Crystal  Symmetry  System  experimental value  Theory  Remark  Result
γ-CuTi  #129  +1.5% [110] uniaxial strain  unstrained CuTi (P4/nmm): volume 14.22 Å³/atom (diffraction)  PET-OMat-S (machine-learned potential)  -  volume 14.4 Å³ per atom
NiPtGeSi  #99  biaxially strained by +4.5% in the (010) plane  -  WC  -  density of states within about 0.2 eV of the Fermi level 0.312 states/eV per atom
InB5N6  #189  under 6 GPa  -  HSE06@PBE  -  calculated band gap 3.00 eV
SnGeSiN4  #6  -  -  PBE  doubtful  formation energy -0.19 eV per atom
Mn-Zn compound MnZn3  #123  (100) biaxial strain, ε∥ = +2.25%, ε⊥ = 0  -  PBE  -  mean distance to the nearest neighbour 2.696 Å; shortest distance from Zn to its first shell of neighbours 2.696 Å; longest distance from Zn to its first shell of neighbours 2.773 Å
La2ScAlO6  Fm-3m  -  -  PBE  doubtful  hole mass (harmonic mean over directions) 1.013 m_e
ordered Zr0.5Hf0.5O2  #119  -  Zr0.5Hf0.5O2 (alloy, mixed orthorhombic/tetragonal): static permittivity 61 (298 K, 10 nm ALD film, oxygen-deficient (0.1 s ozone dose), 1 kHz, zero bias, small-signal capacitance)  PBEsol  -  static dielectric constant 14.1
magnesium cadmium zinc telluride (MgCdZn2Te4)  #6  -  -  PBEsol  -  lattice constant a 7.637 Å; lattice constant b 4.423 Å; lattice constant c 7.720 Å; density 5.244 g/cm³; mean distance to the nearest neighbour 2.672 Å; β of the conventional cell 109.2 °
barium zirconium telluride (BaZrTe3)  #194  -  -  MACE-MPA-0 (machine-learned potential)  without LO-TO splitting  highest zone-center phonon frequency 184 cm⁻¹
K4MgMn3F12  Im-3m  -  -  r2SCAN  -  largest spin moment on one atom 4.610 μB
indium aluminum arsenide (In2AlAs3)  #156  -3.6% [11-20] uniaxial strain  -  PBEsol  doubtful: the gap is so narrow that the bands may be crossed or inverted  calculated band gap 0.02 eV
cassiterite (SnO2)  -  biaxially strained by +2% in the (001) plane  unstrained SnO2 (rutile, P42/mnm): highest zone-centre phonon 779.2 cm⁻¹ (powder, Raman)  PBE  without LO-TO splitting  highest zone-center phonon frequency 675 cm⁻¹
Ga2TeSe  P-6m2  -  -  MACE-MPA-0+D3(BJ) (machine-learned potential)  -  volume 26.9 Å³ per atom
Ga2AlSbAs2  Imm2  -  -  MACE-MPA-0+D3(BJ) (machine-learned potential)  without LO-TO splitting  highest zone-center phonon frequency 335 cm⁻¹
VTaCN  #25  +0.75% [100] uniaxial strain  -  r2SCAN  -  density of states within about 0.2 eV of the Fermi level 0.643 states/eV per atom; energy relative to the unstrained cell 1.325 meV/atom; uniaxial stress, positive in tension 5.739 GPa
indium gallium oxide (InGaO3)  #148  under 4 GPa  -  LDA  -  mean electron effective mass 0.19 electron masses